{"compound": "Ba2SrWO6", "space_group": "C2/m", "method": "DFT (LDA)", "remark": "doubtful: it includes the strain energy of another functional's geometry", "formation energy per atom [eV atom⁻¹]": -3.09}
{"compound": "Cs2ScI5", "space_group": "P4/mmm", "method": "DFT-HSE06", "calculated E_gap [eV]": 3.07}
{"compound": "SnSi2", "space_group": "Pmna", "system": "uniaxial [010] strain of +1%", "method": "DFT-r2SCAN", "volume [Å³/atom]": 24.2}
{"compound": "Ba2OPo", "space_group": "P4/nmm", "method": "DFT-PBEsol", "θ_D^el [K]": 168.7}
{"compound": "ScSn2TaO6", "space_group": "Fm-3m", "method": "DFT-r2SCAN", "reflectance (589 nm) [%]": 24.15, "n at 589 nm": 2.933, "k at 589 nm": 0.008, "n at 193 nm": 2.001, "k at 193 nm": 2.311, "strong-absorption onset (α = 10 μm⁻¹) [eV]": 3.383}
{"compound": "KPF6", "space_group": "R-3", "system": "+1.8% shear strain between [0001] and [11-20]", "method": "DFT-HSE06", "calculated E_gap [eV]": 9.74}
{"compound": "Sr3CoZnO6", "space_group": "R-3c", "system": "AFM stacking of FM (0001) layers", "method": "DFT-r2SCAN", "density of states within about 0.4 eV of the Fermi energy [states/eV per atom]": 0.290, "maximum site-projected spin moment [μB]": 0.760, "E − E(FM start) [meV per Co atom]": 60.28}
{"compound": "BaMg2Si2O7", "space_group": "C2/c", "system": "uniaxial [100] strain of +2%", "method": "DFT-HSE06", "calculated E_gap [eV]": 6.38}
{"compound": "NaAg3TiTe4", "space_group": "P-43m", "method": "DFT (LDA)", "remark": "doubtful: it includes the strain energy of another functional's geometry", "formation energy per atom [eV atom⁻¹]": -0.37}
{"compound": "Ca4SnGeSe6", "space_group": "C2/m", "method": "SCAN+rVV10", "remark": "doubtful", "electron effective mass [m_0]": 0.15}
{"compound": "Pb5SnZnS7", "space_group": "R3m", "method": "DFT-r2SCAN", "hole eff. mass (directional harmonic avg.) [m_0]": 0.573}
{"compound": "delta′-Ti2N", "system": "uniaxial [001] strain of +2.4%", "experiment": "unstrained Ti2N (I41/amd): volume 12.58 Å³/atom (diffraction)", "method": "WC", "volume [Å³/atom]": 12.6}